{"formula": "Heusler Co2MnSn", "xc": "HSE06", "volume [Å³ per atom]": 14.7, "experimental value": "volume 13.57 Å³/atom (diffraction)"}